Calculated properties

With DFT (PBEsol), we obtain for La6Te4SO [C2/m] (at 4 GPa) a minimum optical phonon frequency ω_min at the Γ point (imaginary modes negative) of 52.45 cm⁻¹.

With HSE06 hybrid DFT, we obtain for tetragonal SiS₂ (+1.6% equibiaxial strain in (100), other strain components zero) a theoretical band gap Eg of 4.32 eV.

With HISS, we obtain for AgCuIn₂Se₄ [I4̄] (sheared by +4.5% between the [001] and [100] axes) a theoretical minimum direct band gap of 1.278 eV, a ΔE vs. the undeformed cell of 4.771 meV atom⁻¹ and a shear stress component of 1.302 GPa. Measurements on AgCuIn2Se4 (alloy, I-42d) find a band gap of 1.09 eV (film, 300 K, optical transmission).

With r2SCAN meta-GGA, we obtain for Y3Cu2Ag [P4/mmm] a density of 6.381 g cm⁻³, a mean nearest-neighbor separation of 3.024 angstrom, a lattice parameter a of 3.509 angstrom, a cell length c of 10.60 angstrom and an average distance from the Cu site to its 8 nearest neighbors of 3.010 angstrom.

Calculations on YCuIn [P-62m] with r²SCAN+D3(BJ) yield an E_f of -0.52 eV per atom.

With DFT (PBEsol), we obtain for LiCu3TiTe4 [P-43m] (remark: without LO-TO splitting) a maximum zone-center phonon frequency (no LO-TO splitting) of 341 cm⁻¹.

With r²SCAN+D3(BJ), we obtain for MgCu₂Ga [P4/mmm] a V/N of 13.7 Å^3/atom.

Calculations on Mg2Ga [P-62m] with vdW-DF2 yield an electronic DOS in a window of about ±0.2 eV centered on the Fermi energy of 0.367 states/eV per atom.

Calculations on GeSe2 [Fdd2] with HSE06 hybrid DFT yield a theoretical minimum direct band gap of 2.630 eV. Measurements on GeSe2 (P21/c) find a band gap of 2.5 eV (crystalline).

With DFT (PBEsol), we obtain for Be₂Zn₃Se₄Te [Imm2] a B0 of 67 GPa.

With SevenNet-l3i5 (machine-learned potential), we obtain for Pb₂SnSSe₂ [Imm2] a V/N of 28.3 Å^3/atom.

With Stillinger-Weber (force field), we obtain for CdZn3Se4 [P-4m2] (remark: without LO-TO splitting) a maximum zone-center phonon frequency (no LO-TO splitting) of 329 cm⁻¹.

Calculations on α-V2O5 [Pmmn] with revM11 yield a theoretical band gap Eg of 9.23 eV. Experimentally, it has a band gap of 2.4 eV.

Calculations on VTa₄NbC₆ [P3̄m1] with r²SCAN+D3(BJ)-ATM yield an E_f of -0.70 eV per atom.

With r²SCAN+SOC, we obtain for PtZn₃ [P6₃/mmc] a V/N of 14.0 Å^3/atom.

Calculations on Au₂B [P6₃/mmc] with r2SCAN meta-GGA yield a room-temperature resistivity of 15.9 μΩ cm.

With r2SCAN meta-GGA, we obtain for LaPtGe₂Al [I4mm] (same cell size and shape as LaPtGe₂Si) an electronic DOS in a window of about ±0.2 eV centered on the Fermi energy of 0.359 states/eV per atom.

Calculations on PbCO₂Cl [C2/m] ((010) plane strained biaxially by -2%) with r2SCAN meta-GGA yield a maximum distance from Pb to its first-shell neighbors of 2.694 angstrom and a lattice strain Δd/d0 of the (010) planes of 1.379 %.

Calculations on ScHf₃O₂S₂ [P3m1] with r2SCAN meta-GGA yield a theoretical band gap Eg of 0.00 eV.

With DFT (PBEsol), we obtain for BAl₃Sb₄ [R3m] (1.5 GPa) a V/N of 25.7 Å^3/atom.

With r2SCAN meta-GGA, we obtain for NbWRu₆Si₄ [I4/mmm] a V/N of 13.3 Å^3/atom.

Calculations on Cu₂SiSTeSe [P2₁] with HSE06 hybrid DFT yield a theoretical minimum direct band gap of 1.671 eV.

Calculations on scheelite SrWO₄ with DD-PBE0 yield a theoretical band gap Eg of 7.29 eV.

With DFT-LDA, we obtain for Sr₃Bi₂ [P3̄m1] a theoretical band gap Eg of 0.21 eV.

With r2SCAN meta-GGA, we obtain for CoAgTe₄ [P2/m] a V/N of 25.9 Å^3/atom.

With SevenNet-0 (machine-learned potential), we obtain for In₄NPAs₂ [R3m] (uniaxial strain ε = -2% along [11̄00]) a ΔE vs. the undeformed cell of 1.769 meV atom⁻¹ and a σ_uniaxial (tensile > 0) of -1.119 GPa.

Calculations on NbRh2Hg [I4/mmm] (+2% biaxial strain in the (001) plane) with HSE06 hybrid DFT yield a theoretical band gap Eg of 0.00 eV.

With PET-OMAD-S (machine-learned potential), we obtain for pseudowollastonite-type SrSiO₃ ((100) plane strained biaxially by +0.8%) a ΔE vs. the undeformed cell of 0.891 meV atom⁻¹ and an average of the two in-plane principal stresses (tension taken as positive) of 1.182 GPa.

Calculations on Ti2V [Cmcm] with OFR2 yield an E_f of 0.11 eV per atom.

With BEEF-vdW, we obtain for NiAl₂S₄ [C2/m] a magnetic moment of 0.00 μB per atom.

Calculations on ordered In₀.₈Ga₀.₂P₀.₈As₀.₂ [Imm2] with GFN1-xTB (tight binding) (remark: without LO-TO splitting) yield a maximum zone-center phonon frequency (no LO-TO splitting) of 356 cm⁻¹.

With PBE0-1/3, we obtain for CsRb3Tl2Ag2Te4 [Pm] a theoretical band gap Eg of 3.12 eV.